At the r2SCAN level, CrSe [I4/mmm] shows a cell volume per atom of 23.0 Å³/atom. Experiment gives CrSe (P63/mmc) a volume of 17.69 Å³/atom (diffraction). According to r2SCAN, Nd2PdPb [P21/c] has a density ρ of 9.03 g cm⁻³, an energy above the convex hull of competing phases of 52 meV/atom and a density of states at the Fermi energy of 0.52 per eV per atom. At the r2SCAN+rVV10 level, Ru2Si2O9 [P1] shows a cell volume per atom of 12.0 Å³/atom. According to r2SCAN, a chromium arsenide(10-10) slab [P63/mmc] has a work function φ of 5.30 eV.